- intermetallic AuNi₂ in No. 139: PBEsol V/N 12.7 Å³/atom
- intermetallic VRhIn in No. 129: r²SCAN+D3(BJ)-ATM V/N 16.3 Å³/atom
- osmium arsenide Os₃As₂ in No. 164: rMS-RPBEl V/N 15.3 Å³/atom
- γ-magnesium orthogermanate, under 6 GPa pressure: PBEsol V/N 9.7 Å³/atom; vs lab value: Mg2GeO4 (Fd-3m) at ambient pressure: volume = 10.01 Å³/atom (diffraction)
- intermetallic Cs₃KAu₂Bi₂ in No. 6: r2SCAN V/N 42.5 Å³/atom
- BeSrSbH in No. 156, -3% axial strain in the [0001] direction: SOGGA11 V/N 19.9 Å³/atom
- In2Al3GaAs4P2 in Cm, at 3 GPa: HSE06 V/N 22.9 Å³/atom
- IrRbLiKH₆ in No. 216: LDA V/N 13.3 Å³/atom